DFT results

Task: estimate the DFT (r2SCAN) result for the (10-11) surface of V2ReN3 in P-6m2.
Answer: surface energy σ 1.7 J/m2

Q: What does r2SCAN+rVV10 give for Ba₄PdSe₃ (barium palladium selenide) in P-6m2?
A: The formation energy is -1.9 eV per atom.

Task: estimate the DFT (r2SCAN) result for a (10-10) slab of AcI₃ (actinium iodide) in P6₃/m.
Answer: VBM depth below vacuum 6.7 eV

Q: What does HSEsol give for KBiO₂ (potassium bismuth oxide) in C2/c?
A: The cell volume per atom is 19 Å^3/atom.
As measured, it has a volume of 18.92 Å³/atom (diffraction).